Task: estimate the DFT (PBEsol) result for NiAs-type platinum monobismuthide.
Answer: density of states N(E) averaged over approximately E_F ± 0.2 eV 0.456 states/eV per atom and Fermi-surface average of v_F 8.962 10⁵ m/s

When TlBr (Pm-3m) is measured, the volume is 31.52 Å³/atom (diffraction).
Q: What does DFT-LDA give for B2 thallium bromide?
A: The atomic volume is 28.0 A^3/atom.

Task: estimate the HSE06 hybrid DFT result for VFeP₂S₆ [C2] (-1% biaxial strain in the (001) plane) (remark: doubtful: it includes the strain energy of another functional's geometry).
Answer: E(ε) − E(0) 2.059 meV per atom

Task: estimate the DFT (PBEsol) result for CdCu₃O₄ [Pm] (at 5 GPa).
Answer: DOS at E_F 0.581 states/eV per atom

Q: What does DFT (PBE) give for Ga₂NAs [R3m]?
A: The atomic volume is 17.4 A^3/atom.

Task: estimate the PBE+U result for EuBi₂S₄ [Pnma].
Answer: atomic volume 26.5 A^3/atom

Experiment gives Pb0.5Sr0.5TiO3 (alloy) an optical gap of 3.55 eV (film).
Q: What does HSE03 give for SrPbTi₂O₆ [I4mm] (-0.75% uniaxial strain along [001])?
A: The theoretical electronic band gap is 2.96 eV.

Task: estimate the r2SCAN meta-GGA result for NaCu3O2 [R-3m].
Answer: theoretical electronic band gap 1.52 eV

Task: estimate the DFT (PBEsol) result for Co₂PtCu₄ [R3m] (-1.2% biaxial strain in the (0001) plane).
Answer: lattice strain Δd/d_0 of the (0001) planes 0.889 %

Measurements on NbO2 (I41/a) find a volume of 11.68 Å³/atom (diffraction).
Task: estimate the MACE-MPA-0 (machine-learned potential) result for niobium dioxide (NbO₂) [I4₁/amd].
Answer: atomic volume 12.8 A^3/atom

Q: What does GLLB-SC give for Li2GaAlO4 [C2/m] (remark: doubtful)?
A: The hole effective mass (harmonic mean over directions) is 1.358 mₑ.

Q: What does PBE+rVV10L give for a sheet of Bi2Te2Se?
A: The hole effective mass (harmonic mean over directions) is 0.349 mₑ.

Task: estimate the PET-OMat-S (machine-learned potential) result for Cs2LiBiCl6 [P4/mmm].
Answer: heat of formation -1.71 eV per atom

Experimentally, W0.5Mo0.5S2 (alloy, P63/mmc) has a band gap of 1.4 eV (photoluminescence at ambient conditions).
Q: What does DFT (PBE) give for ordered W₀.₅Mo₀.₅S₂ [P-3m1]?
A: The theoretical electronic band gap is 0.91 eV.

Task: estimate the PET-OMAD-S (machine-learned potential) result for potassium tungstate (K₂WO₄) [C2/m] (+1.6% biaxial strain in the (001) plane, other dimensions held).
Answer: lowest ω_opt(Γ) (< 0 if imaginary) 22.66 cm-1

Q: What does DFT (PBE) give for ordered Na₀.₅Li₀.₅NbO₃ [R3]?
A: The atomic volume is 12.4 A^3/atom.

In the lab, unstrained BN (hexagonal, AA' stacking, P63/mmc) shows a highest zone-centre phonon of 1367 cm⁻¹ (infrared spectroscopy).
Task: estimate the rev-vdW-DF2 result for boron nitride (BN) [Fmm2] (+1.2% uniaxial strain along [100]) (remark: without LO-TO splitting).
Answer: highest Γ-point phonon frequency 1326 cm-1

Task: estimate the DFT (PBEsol) result for ordered In₁.₅Ga₀.₅O₃ [R3] (-2.4% biaxial strain in the (0001) plane).
Answer: lattice strain Δd/d_0 of the (0001) planes 2.475 %

Task: estimate the DFT (PBEsol) result for CoNiAl₂ [Pmn2₁] (on the lattice of CoNiSi2).
Answer: density of states N(E) averaged over approximately E_F ± 0.2 eV 0.607 states/eV per atom, degree of spin polarisation around E_F -1.34 % and max. atomic spin moment m_s 0.258 Bohr magnetons

Q: What does PET-MAD-S 1.6 (machine-learned potential) give for KSn₃P₃ [Pnma] (-3.6% uniaxial strain along [010])?
A: The atomic volume is 29.0 A^3/atom.

Task: estimate the r2SCAN meta-GGA result for InBSb₂ [R3m].
Answer: heat of formation 0.36 eV per atom

Experimentally, MgZn2 (P63/mmc) has a = 5.18 Å (hP12). Experimentally, MgZn2 (η', distorted Ni2In (B8_2) type, P21/m) has a density of 4.34 g/cm³ (density from lattice constants, precipitate in Al-Zn-Mg alloy, electron diffraction).
Task: estimate the DFT (PBE) result for eta-MgZn₂ [P6₃/mmc].
Answer: lattice parameter a 5.238 angstrom, length of lattice vector c 8.446 angstrom, crystal density 5.133 g cm⁻³, average nearest-neighbor distance ⟨d_NN⟩ 2.726 angstrom and shortest interatomic distance involving Zn 2.562 angstrom

Measurements on unstrained La2Si2O7 (P-1) find a volume of 13.17 Å³/atom (diffraction).
Q: What does DFT (PBE) give for La2Si2O7 [Fd-3m] (-2.4% uniaxial strain along [001])?
A: The atomic volume is 11.5 A^3/atom.

Task: estimate the DFT (PBEsol) result for ordered GaP₀.₂As₀.₈ [R3m].
Answer: atomic volume 22.1 A^3/atom

Measurements on unstrained Ga0.5In0.5P (alloy, F-43m) find a highest zone-centre phonon of 372 cm⁻¹ (infrared transmission).
Q: What does DFT (PBEsol) give for CuAu-ordered Ga₀.₅In₀.₅P (+0.8% biaxial strain in the (001) plane) (remark: without LO-TO splitting)?
A: The highest Γ-point phonon frequency is 332 cm-1.

Task: estimate the MACE-MPA-0 (machine-learned potential) result for VMo₃Ge₄Si₄ [Imm2].
Answer: heat of formation -0.30 eV per atom

Task: estimate the r2SCAN meta-GGA result for TaNbO₅ [Pmm2].
Answer: effective mass of electrons 0.71 mₑ

Q: What does DFT (PBE) give for CuFeC₂O₆ [R-3] (-1.5% biaxial strain in the (0001) plane)?
A: The lattice parameter a is 4.644 angstrom, the length of lattice vector c is 15.58 angstrom, the crystal density is 4.099 g cm⁻³, the average nearest-neighbor distance ⟨d_NN⟩ is 1.461 angstrom, the minimum distance from Fe to its nearest neighbors is 2.076 angstrom and the maximum distance from Fe to its first-shell neighbors is 2.076 angstrom.

Q: What does MACE-MPA-0 (machine-learned potential) give for Sr₂HfSnO₆ [C2/m] (at 1.5 GPa)?
A: The atomic volume is 13.6 A^3/atom.

Task: estimate the DFT-LDA result for Ge₂Si₄C [Cm] (-3% biaxial strain in the (010) plane, other dimensions held) (remark: doubtful).
Answer: E(ε) − E(0) 28.00 meV per atom

Task: estimate the DFT (PBEsol) result for InScO3 [P63/mmc] (on the lattice of InGaO3) (remark: without LO-TO splitting).
Answer: highest Γ-point phonon frequency 739 cm-1

Q: What does PET-MAD-S 1.6 (machine-learned potential) give for TiMoN [I-4m2]?
A: The lowest ω_opt(Γ) (< 0 if imaginary) is 198.4 cm-1.